Computed values

Compound, Symmetry, Case, Method, Remark, Maximum zone-center phonon frequency (no LO-TO splitting) [cm⁻¹], expt.
cubic PtHf3, Pm-3n, -, DFT-PBEsol, without LO-TO splitting, 208, -
CsTlZn2Sb2, P-3m1, -, MACE-MPA-0 (machine-learned potential), without LO-TO splitting, 184, -
orthorhombic La6SiPb2, Amm2, -, SevenNet-l3i5 (machine-learned potential), doubtful; without LO-TO splitting, 244, -
monoclinic NbZrS4, P2/m, -, GFN1-xTB (tight binding), doubtful: it relaxed to a cell whose proportions differ from the given one's by over 8%; without LO-TO splitting, 298, -
rhombohedral GaCr2N, R3m, -, MACE-MPA-0 (machine-learned potential), without LO-TO splitting, 453, -
Sc4AgGa2In, R-3m, -, PET-OMat-S (machine-learned potential), without LO-TO splitting, 205, -
AmOBr, -, "sheet, +2.25% biaxial strain in its plane", DFT-r2SCAN, doubtful; without LO-TO splitting, 441, -
Sr2PdAl, R3m, -, N12, without LO-TO splitting, 291, -
tetragonal SnCa4Te5, I4/mmm, -, PET-MAD-S 1.6 (machine-learned potential), without LO-TO splitting, 189, -
hexagonal Ni7Co, P-6m2, -, PET-OMat-S (machine-learned potential), without LO-TO splitting, 290, -
orthorhombic CdZn2O3, Cmc2_1, -, DFT-r2SCAN, without LO-TO splitting, 538, -
tetragonal SnCoSc2, P4/mmm, -, DFT (LDA), without LO-TO splitting, 255, -
tetragonal CuRuTi6, I4/mmm, -, PET-MAD-S 1.6 (machine-learned potential), without LO-TO splitting, 257, -
triclinic C18H4Cl4As4S4, P-1, at p = 2 GPa, MACE-MPA-0+D3(BJ) (machine-learned potential), without LO-TO splitting, 3099, -
trigonal CuHgBrI, P3m1, -, DFT-PBEsol, without LO-TO splitting, 190, -
hexagonal BaGe5, P6/mmm, -, DFT-HSE06, without LO-TO splitting, 202, -
cubic CdCu7, Fm-3m, -, DFT-PBEsol, without LO-TO splitting, 266, -
AuCuZn4, C2/m, -, PET-OMAD-S (machine-learned potential), without LO-TO splitting, 200, -
Hg4S2SeTe, P3m1, -, PET-MAD-S 1.6 (machine-learned potential), without LO-TO splitting, 269, -
trigonal In2Ti6N, P-3m1, -, PET-OMat-S (machine-learned potential), without LO-TO splitting, 547, -
AgHgPS2O2, C2, -, MACE-MPA-0 (machine-learned potential), without LO-TO splitting, 1009, -
cubic Ni4IrW, F-43m, -, MACE-MPA-0 (machine-learned potential), without LO-TO splitting, 403, -
monoclinic C8H6S2, P2_1/c, +1.2% shear deformation between [001] and [010], rVV10, without LO-TO splitting, 3166, -
trigonal magnesium orthosilicate, P-3m1, -, DFT-PBEsol, without LO-TO splitting, 962, Mg2SiO4 (Fd-3m): highest zone-centre phonon = 834 cm⁻¹ (Raman)